| formula | space group | system | theory | computed minimum direct energy gap [eV] | measured |
|---|---|---|---|---|---|
| BiScSeTe2 | - | sheet, +1.2% uniaxial strain along a shortest lattice vector | DFT (PBEsol) | 0.759 | - |
| Y₂InGaS₆ | P6̄m2, No. 187 | under an applied pressure of 3 GPa | HSE06@PBE | 1.401 | - |
| cubic CsPbBr3 | Pm-3m | -1.2% uniaxial strain along [110] | DFT (PBE) | 1.759 | - |
| ScAlN2 | R3m | - | GW (G0W0 from PBEsol) | 4.212 | - |
| InTe | P6̄m2, No. 187 | - | PBE0@PBE | 1.349 | InTe (tetragonal TlSe-type, I4/mcm): band gap = 0.4 eV (77 K, scanning tunnelling spectroscopy) |
| AlAs | - | - | GW (G0W0 from PBE) | 2.483 | smallest direct gap = 3.03 eV (zinc blende, 300 K) |
| InGa₂AlSb₄ | Pmm2, No. 25 | -1.5% (100) biaxial strain | HSE06@PBE | 0.863 | - |
| rock-salt ZnO | - | - | GW (G0W0 from PBE) | 3.201 | ZnO (P63mc): band gap = 3.44 eV |
| Bi2STe2 | R3m | at 4.5 GPa | PBE+D3(BJ) | 0.473 | Bi2STe2 (R-3m) at ambient pressure: band gap = 0.22 eV (polycrystal, from the Seebeck coefficient against temperature) |
| alpha-GeSe | Pnma, No. 62 | -2.4% (100) biaxial strain, out-of-plane dimension fixed | GW (G0W0 from PBE) | 0.744 | unstrained GeSe (Pnma): smallest direct gap = 1.15 eV (single crystal, room-temperature absorption) |
| InAl₂P₂As | P3m1, No. 156 | - | PBEsol0 | 2.568 | - |
| PbTaVS₆ | - | atomically thin sheet | DFT (PBEsol) | 0.612 | - |